DFT results

Cu$_{2}$NiZn (space group P4/mmm), uniaxially strained by +3% along [001]
functional: PET-OMAD-S (machine-learned potential)
remark: without LO-TO splitting
highest Γ-point phonon frequency: 259 cm⁻¹

wurtzite cadmium telluride (space group P6$_{3}$mc), uniaxially strained by +1.5% along [1$\bar{1}$00], zero transverse strain
functional: GGA-PBEsol
remark: without LO-TO splitting
highest Γ-point phonon frequency: 142 cm⁻¹
observed: unstrained CdTe (F-43m): highest zone-centre phonon 141 cm⁻¹ (Raman scattering)